{"formula": "Sr2LaIn4B4N4", "sg": "P-6m2", "xc": "r2SCAN", "remark": "the magnetic order is undecided", "max. atomic moment [Bohr magnetons]": 0.04, "saturation magnetisation μ_0M_s [T]": 0.03, "absolute spin polarisation at the Fermi level [%]": 58}
{"formula": "Na2HI", "sg": "Cmcm", "xc": "HSE06", "calculated band-gap energy [eV]": 4.5}
{"formula": "HoCu4Ag", "sg": "F-43m", "xc": "r2SCAN", "bulk modulus K [GPa]": 123}
{"formula": "(110) BeZnGa2As2Te2 surface", "sg": "P2221", "xc": "r2SCAN", "VBM depth below vacuum [eV]": 5.3}
{"formula": "Cs2K2PdTe2Cl2", "sg": "Pbam", "case": "interstitial H", "xc": "the study of a defect (r²SCAN+rVV10, against HSE06's band edges, with one trapped carrier's self-interaction removed)", "mid-gap defect formation energy in the most favourable chemical-potential limit [eV]": 1.79}
{"formula": "Pr2SeS2", "sg": "Pnma", "case": "temperature: 300, doping: 20", "xc": "r2SCAN", "electron m*_cond at n = 10²⁰ cm⁻³ and 300 K [mₑ]": 0.53, "n-type N_v*K* at room temperature and a carrier density of 10²⁰ cm⁻³": 0.9, "power factor S²σ at optimal electron doping at room temperature for a relaxation time of 10 fs [μW/(cm K²)]": 2.9, "maximum n-type power factor along the best axis at room temperature (τ = 10 fs) [μW/(cm K²)]": 3.4, "ratio of the maximum n-type power factor along the best axis to the worst-axis power factor at the same carrier concentration and 300 K": 1.4, "conductivity effective mass at a hole concentration of 10²⁰ cm⁻³ and 300 K [mₑ]": 1.07}
{"formula": "Re3TcC2", "sg": "P-6m2", "xc": "r2SCAN", "net magnetic moment μ [μ_B/atom]": 0.0}
{"formula": "Zr4Ru3Ag2", "sg": "I4/mmm", "xc": "r2SCAN", "net magnetic moment μ [μ_B/atom]": 0.0}
{"formula": "Y2Pd", "sg": "Fd-3m", "case": "(111) surface", "xc": "r2SCAN", "E_surf [J m-2]": 1.1}
{"formula": "CsTa13GaBi4", "sg": "Pmmm", "xc": "r2SCAN", "calculated band-gap energy [eV]": 0.0}
{"formula": "Mn2FeRh4Sb", "sg": "I41/amd", "xc": "r2SCAN", "max. atomic moment [Bohr magnetons]": 3.99, "saturation magnetisation μ_0M_s [T]": 1.48, "absolute spin polarisation at the Fermi level [%]": 23, "energy gain of the FM state over the most stable alternative spin configuration [meV per magnetic atom]": 29}
{"formula": "Tl3TaTe4", "sg": "I-43m", "xc": "r²SCAN+rVV10", "formation energy from the elements [eV per atom]": -0.4}
{"formula": "Y2Pd3Hg5Te2", "sg": "Amm2", "xc": "r2SCAN", "mean atomic volume [Å3/atom]": 23}
{"formula": "ZnV3O8", "sg": "C2/m", "xc": "r²SCAN+U", "formation energy from the elements [eV per atom]": -2.3}
{"formula": "Ag5Al3F14", "sg": "P4/mnc", "xc": "r²SCAN+D4", "mass density [g cm⁻³]": 5.40, "formation energy with respect to competing phases [meV/atom]": 6}
{"formula": "CaCu2Te2", "sg": "P-3m1", "xc": "r²SCAN+rVV10", "formation energy from the elements [eV per atom]": -0.7}
{"formula": "CsBe2Al2SbTe4", "sg": "C222", "xc": "HSE06+D3", "mass density [g cm⁻³]": 4.40, "formation energy with respect to competing phases [meV/atom]": 195}
{"formula": "Li2Pd2In", "sg": "R-3m", "xc": "r²SCAN+rVV10", "mean atomic volume [Å3/atom]": 15}
{"formula": "(120) Y2RhCuAs2 surface", "sg": "Pmmn", "xc": "r2SCAN", "E_vac − E_F [eV]": 3.7}
{"formula": "LaPtP", "sg": "P-6m2", "case": "(10-11) surface", "xc": "r2SCAN", "r²SCAN ΔE_ads(H) [eV]": -0.75}
{"formula": "K2S2", "sg": "P-62m", "xc": "r²SCAN+rVV10", "formation energy from the elements [eV per atom]": -1.1, "measured": "formation enthalpy = -432 kJ/mol, or -1.12 eV/atom (powder, 298.15 K, National Bureau of Standards selected value from evaluated thermochemical measurements)"}
{"formula": "RbSrBi", "sg": "P4/nmm", "xc": "r²SCAN+rVV10", "net magnetic moment μ [μ_B/atom]": 0.0}
{"formula": "BaSrSiO4", "sg": "P212121", "xc": "r2SCAN", "mean atomic volume [Å3/atom]": 15}
{"formula": "MnNiAl2", "sg": "P-3m1", "xc": "r2SCAN", "mean atomic volume [Å3/atom]": 14}